ordered PbSi₀.₂₅Ge₀.₇₅ [P3m1, trigonal] (biaxially strained by -0.75% in the (10-10) plane) was studied in SevenNet-0 (machine-learned potential), where its frequency of the lowest Γ-point optical mode (negative values denote imaginary frequencies) equals 13.85 cm⁻¹.
Within DFT (PBEsol), Ta3Mo [Immm] is found to have a frequency of the lowest Γ-point optical mode (negative values denote imaginary frequencies) of 130.3 cm⁻¹.
Pd5Sn7 [I4mm] (-1.5% uniaxial strain along [100]) was studied in DFT (r2SCAN), where its frequency of the lowest Γ-point optical mode (negative values denote imaginary frequencies) equals 54.22 cm⁻¹.
Within HSE06+D3, C₅N₄ [R3c, rhombohedral] is found to have a frequency of the lowest Γ-point optical mode (negative values denote imaginary frequencies) of 45.06 cm⁻¹.
YVS4 [P-1] (at 1 GPa) was studied in r2SCAN+D3(BJ), where its frequency of the lowest Γ-point optical mode (negative values denote imaginary frequencies) equals 83.20 cm⁻¹.
Within MACE-MPA-0 (machine-learned potential), hexagonal niobium diboride (+2.4% shear deformation between [11-20] and [0001]) is found to have a frequency of the lowest Γ-point optical mode (negative values denote imaginary frequencies) of 344.9 cm⁻¹.
Al₅Ba [P6/mmm, hexagonal] was studied in hybrid DFT (HSE06), where its frequency of the lowest Γ-point optical mode (negative values denote imaginary frequencies) equals 64.97 cm⁻¹.
Within DFT (r2SCAN), InAlP2 [P-4m2] (+3% biaxial strain in the (100) plane, other dimensions held) is found to have a frequency of the lowest Γ-point optical mode (negative values denote imaginary frequencies) of 66.33 cm⁻¹, a ⟨ε_∞⟩ of 8.666 and a directionally averaged long-wavelength refractive index of 2.944. In the lab, InAlP2 (alloy, F-43m) shows a refractive index of 2.9251 (film, at 1735.21 nm, spectroscopic ellipsometry at 1.735 µm).
Within DFT (PBEsol), ZnCd₂MgTe₄ [R3m, rhombohedral] is found to have a frequency of the lowest Γ-point optical mode (negative values denote imaginary frequencies) of 23.89 cm⁻¹.
Al₅Ni₂Ru₃ [P2/m, monoclinic] was studied in DFT (PBEsol), where its frequency of the lowest Γ-point optical mode (negative values denote imaginary frequencies) equals 145.8 cm⁻¹, its electron-phonon interaction constant lambda equals 0.105 and its average distance an electron travels between collisions at 300 K equals 28.38 nm.
Within PET-OMat-S (machine-learned potential), HgCdSeTe [P3m1, trigonal] is found to have a frequency of the lowest Γ-point optical mode (negative values denote imaginary frequencies) of 20.12 cm⁻¹.
stannite copper magnesium tin selenide was studied in DFT (PBEsol), where its frequency of the lowest Γ-point optical mode (negative values denote imaginary frequencies) equals 51.24 cm⁻¹.
Al₃InP₃As [Pm, monoclinic] was studied in MACE-MPA-0 (machine-learned potential), where its frequency of the lowest Γ-point optical mode (negative values denote imaginary frequencies) equals 73.49 cm⁻¹.
Within PET-MAD-S 1.6 (machine-learned potential), GaIn₅As₃PSb₂ [P1, triclinic] is found to have a frequency of the lowest Γ-point optical mode (negative values denote imaginary frequencies) of 46.36 cm⁻¹.
Within MACE-MPA-0 (machine-learned potential), VLi₃S₃Se [R3m, rhombohedral] is found to have a frequency of the lowest Γ-point optical mode (negative values denote imaginary frequencies) of 79.98 cm⁻¹.
Ga₂Sc₂InYN₆ [Cm, monoclinic] (keeping the YInSc₂Al₂N₆ lattice) was studied in DFT (PBEsol), where its frequency of the lowest Γ-point optical mode (negative values denote imaginary frequencies) equals 104.3 cm⁻¹, its ⟨ε_∞⟩ equals 9.370 and its directionally averaged long-wavelength refractive index equals 3.061.
Within r2SCAN+D3(BJ), GaSb3SeTe5 [Pm] is found to have a frequency of the lowest Γ-point optical mode (negative values denote imaginary frequencies) of 18.61 cm⁻¹.
CuNiIrBa [R3m, rhombohedral] (biaxially strained by +0.8% in the (0001) plane) was studied in DFT (r2SCAN), where its frequency of the lowest Γ-point optical mode (negative values denote imaginary frequencies) equals 46.08 cm⁻¹.
Within DFT (r2SCAN), TiPdGe [P-62m] (+3.6% biaxial strain in the (0001) plane) is found to have a frequency of the lowest Γ-point optical mode (negative values denote imaginary frequencies) of 65.97 cm⁻¹.
tricarbon disulfide [Cmce, orthorhombic] (pressurized to 0.5 GPa) was studied in PET-OMAD-S+D3(BJ) (machine-learned potential) (remark: doubtful: it relaxed to a cell whose proportions differ from the given one's by over 8%), where its frequency of the lowest Γ-point optical mode (negative values denote imaginary frequencies) equals 46.93 cm⁻¹.
CuNiMn [I4mm, tetragonal] was studied in DFT (PBEsol), where its frequency of the lowest Γ-point optical mode (negative values denote imaginary frequencies) equals 225.4 cm⁻¹.
GaNi₂Cu₂Zr [Imm2, orthorhombic] (biaxially strained by -0.5% in the (001) plane) was studied in PET-OMat-S (machine-learned potential), where its frequency of the lowest Γ-point optical mode (negative values denote imaginary frequencies) equals 52.47 cm⁻¹.
Within DFT (r2SCAN), ZnAgCuGeS₄ [I-4, tetragonal] is found to have a frequency of the lowest Γ-point optical mode (negative values denote imaginary frequencies) of 57.84 cm⁻¹.
Within PET-OMat-S (machine-learned potential), In₂SSe₂ [I4₁md, tetragonal] is found to have a frequency of the lowest Γ-point optical mode (negative values denote imaginary frequencies) of 39.65 cm⁻¹, a direction-averaged lattice contribution to the thermal conductivity at 300 K of 1.377 W m-1 K-1, an in-plane (⊥ c) lattice thermal conductivity at 300 K of 1.478 W m-1 K-1, a c-axis κ_lat at 300 K of 1.174 W m-1 K-1 and a Tr(κ_L)/3 at 300 K with zero isotopic mass variance of 1.381 W m-1 K-1.
Within DFT (r2SCAN), Cd₃SrO₄ [Pm-3m, cubic] is found to have a frequency of the lowest Γ-point optical mode (negative values denote imaginary frequencies) of 97.70 cm⁻¹.
Within DFT (PBEsol), ordered SrS₀.₇₅Se₀.₂₅ [P4/mmm, tetragonal] (pressurized to 0.5 GPa) is found to have a frequency of the lowest Γ-point optical mode (negative values denote imaginary frequencies) of 55.46 cm⁻¹, a ⟨ε_∞⟩ of 5.014, a directionally averaged long-wavelength refractive index of 2.239 and a birefringence (n_e − n_o) of -0.004.
Within DFT (r2SCAN), HfBaP₂ [R-3m, rhombohedral] is found to have a frequency of the lowest Γ-point optical mode (negative values denote imaginary frequencies) of 82.71 cm⁻¹.
Ca2HfOS3 [Immm] was studied in DFT (r2SCAN), where its frequency of the lowest Γ-point optical mode (negative values denote imaginary frequencies) equals -129.2 cm⁻¹.
AlRu₃Ti₂ [P4/mmm, tetragonal] (biaxially strained by +1.2% in the (001) plane) was studied in SevenNet-l3i5 (machine-learned potential), where its frequency of the lowest Γ-point optical mode (negative values denote imaginary frequencies) equals 99.46 cm⁻¹.
Ag8CuNi [Cmmm] (+1.5% biaxial strain in the (001) plane) was studied in PET-OMAD-S (machine-learned potential), where its frequency of the lowest Γ-point optical mode (negative values denote imaginary frequencies) equals 64.37 cm⁻¹.
CdNa₂Br₄ [Cmmm, orthorhombic] was studied in DFT (r2SCAN), where its frequency of the lowest Γ-point optical mode (negative values denote imaginary frequencies) equals 52.48 cm⁻¹, its ⟨ε_∞⟩ equals 2.995 and its directionally averaged long-wavelength refractive index equals 1.731.
CsK2Br3 [P-3m1] was studied in hybrid DFT (HSE06), where its frequency of the lowest Γ-point optical mode (negative values denote imaginary frequencies) equals 42.50 cm⁻¹.